M11 gives ordered In0.25Al0.75Sb (Amm2) a computed direct band gap of 5.201 eV. DFT-r2SCAN predicts that scheelite-type BaMoO4 (I41/a) has a computed direct band gap of 4.507 eV. As measured, BaMoO4 (I41/a) has an optical gap of 4.47 eV (scheelite, powder, ball-milled 30 min at 850 rpm, crystallite size 27 nm, UV-Vis absorption). r²SCAN+D3(BJ)-ATM gives sinoite (disilicon dinitride oxide) (+1.6% biaxial strain in the (100) plane) a computed direct band gap of 5.471 eV. evGW0@r²SCAN predicts that zinc-blende ZnS (F-43m) has a computed direct band gap of 3.757 eV. When it is measured, the band gap is 3.6 eV (sphalerite). DFT-r2SCAN gives PbHfO3 (R3m) (at 5 GPa) a computed direct band gap of 3.430 eV. Experiment gives PbHfO3 (perovskite, Pbam) at ambient pressure a band gap of 3.4 eV (optical measurement). GW (G0W0@HSE06) gives CaCu2SiS4 (I-42m) (remark: doubtful: the k-mesh, or the interpolation on it, may be too coarse) a computed direct band gap of 3.187 eV. DFT-PBEsol predicts that LiH3N3C3O3Cl (R3m) has a computed direct band gap of 4.811 eV. RS-DDH gives MgIn2GeN4 (I-42m) (-1% biaxial strain in the (100) plane) a computed direct band gap of 2.109 eV. sX-LDA predicts that ordered In0.5Al0.25Ga0.25Se (P1) (-1.6% biaxial strain in the (001) plane) has a computed direct band gap of 1.013 eV. DD-r²SCANH gives LaVO4 (lanthanum orthovanadate) (Pban) a computed direct band gap of 4.625 eV. HISS predicts that MgCu2SiSeTe3 (Cm) (+1.5% biaxial strain in the (001) plane) has a computed direct band gap of 2.049 eV, an E_strain of 2.490 meV/atom and an average in-plane stress (tensile positive) of 0.998 GPa. GW (G0W0@HSE06) predicts that Sr3SiO5 (strontium oxyorthosilicate) (P-43m) has a computed direct band gap of 5.323 eV.